Ru₃PtRh₂ (No. 156), biaxial ε_∥ = -3%, (0001) plane; DFT-LDA; volume per atom 13 Å^3/atom
CuPt-ordered In₀.₅Ga₀.₅Sb (No. 160), (0001) plane strained biaxially by -2.4%, remaining dimensions unchanged; PBE+D3(BJ) (remark: without LO-TO splitting); highest Γ-point phonon frequency 225 cm⁻¹
WMo4 (I4/m), +1.5% biaxial strain in the (100) plane; PET-OMat-S (machine-learned potential); volume per atom 16 Å^3/atom
Ag₃Cu₃Bi₂ (No. 25); optB88-vdW; electronic density of states near the Fermi level (within about 0.2 eV) 0.398 states/eV per atom
galena (lead(II) sulfide) (No. 225); GGA-PBEsol (remark: without LO-TO splitting); highest Γ-point phonon frequency 71 cm⁻¹; vs measured: highest zone-centre phonon 65 cm⁻¹ (at 300 K)
Zr₃N₂O₃ (No. 63), biaxial ε_∥ = +1.2%, (001) plane; GGA-PBE; volume per atom 15 Å^3/atom
Pd₂Ni₂GeSi₃ (No. 6), biaxial ε_∥ = +0.75%, (001) plane; GGA-PBEsol; electronic density of states near the Fermi level (within about 0.2 eV) 0.315 states/eV per atom; total energy per atom referenced to zero strain 0.995 meV per atom; ⟨σ_∥⟩ (tension positive) 1.732 GPa
La₂Mn₂SiO₇ (No. 18); PBE+U; magnetization M 0.0 Bohr magnetons per atom